MACE-MPA-0 (machine-learned potential) predicts that AgBiS2 in R-3m, No. 166 (remark: without LO-TO splitting) has a highest optical phonon frequency at Γ of 241 cm⁻¹. SevenNet-l3i5 (machine-learned potential) gives FeCoPtNi in Pmmm, No. 47 (remark: without LO-TO splitting) a highest optical phonon frequency at Γ of 256 cm⁻¹. PBE+D3(BJ) gives AlN in F-43m, No. 216 (remark: without LO-TO splitting) a highest optical phonon frequency at Γ of 655 cm⁻¹. As measured, AlN (F-43m) has a highest zone-centre phonon of 646 cm⁻¹ (film, infrared spectroscopic ellipsometry). GGA-PBEsol gives CaZrO2S in P4/mmm, No. 123 (remark: without LO-TO splitting) a highest optical phonon frequency at Γ of 526 cm⁻¹. DFT-LDA predicts that a nanosheet of InS (remark: without LO-TO splitting) has a highest optical phonon frequency at Γ of 300 cm⁻¹. MACE-MPA-0 (machine-learned potential) predicts that K2SeBr6 in Fm-3m, No. 225 (at 2 GPa) (remark: without LO-TO splitting) has a highest optical phonon frequency at Γ of 211 cm⁻¹. GGA-PBEsol gives TiSnO4 in Cmmm, No. 65 (remark: without LO-TO splitting) a highest optical phonon frequency at Γ of 760 cm⁻¹. Stillinger-Weber (force field) predicts that ordered HgS0.5Se0.5 in P3m1, No. 156 (under biaxial strain of +1.2% in the (0001) plane) (remark: without LO-TO splitting) has a highest optical phonon frequency at Γ of 334 cm⁻¹.